Computed values

Task: estimate the PBE result for the (100) surface of Nb2W2Mo [C2/m] (6.5 Å film).
Answer: workfunction 2.9 eV

Q: What does optB88-vdW give for an ultrathin sheet of tantalum diselenide [P63/mmc] (1 layer)?
A: The workfunction is 5.5 eV.
Experiment gives TaSe2 (P63/mmc) a work function of 5.5 eV (film, 4 layers, in-situ ultraviolet photoemission).

Q: What does PBE give for the (010) face of PtNiSn2 [Pnnm] (14.2 Å film)?
A: The workfunction is 4.3 eV.

Q: What does rev-vdW-DF2 give for the (11-20) face of WC-type niobium nitride (8.7 Å film)?
A: The workfunction is 4.3 eV.
Experimentally, NbN (phase not stated) has a work function of 3.92 eV.

Q: What does PBE+D3 give for the (010) face of Zn2Al3 [Immm] (21.3 Å film)?
A: The workfunction is 3.9 eV.

Task: estimate the PW91 result for a (001)-cut slab of niobium carbide (about 9 Å thick, with Mo for the outermost Nb).
Answer: workfunction 4.2 eV

Q: What does r2SCAN+rVV10 give for the (311) surface of Rh [Fm-3m] (9.1 Å film)?
A: The workfunction is 4.9 eV.
In the lab, Rh (Fm-3m) shows a work function of 4.6 eV (photoelectric).

Q: What does optB88-vdW give for an ultrathin sheet of NbWSe4 [Cm] (2 layers)?
A: The workfunction is 5.8 eV.

Q: What does PBEsol give for an ultrathin sheet of NbSSe (remark: doubtful)?
A: The workfunction is 5.7 eV.

Task: estimate the PBEsol result for an In dopant on a Sn site (In_Sn) in a sheet of tin monoxide (12.5% In).
Answer: workfunction 4.8 eV

Q: What does PBEsol give for a (100)-cut slab of Pd3In (about 8 Å thick ({110} on the underlying tetragonal axes))?
A: The workfunction is 4.7 eV.

Q: What does PBE give for the (010) face of NbW [Cmme] (6.8 Å film)?
A: The workfunction is 4.9 eV.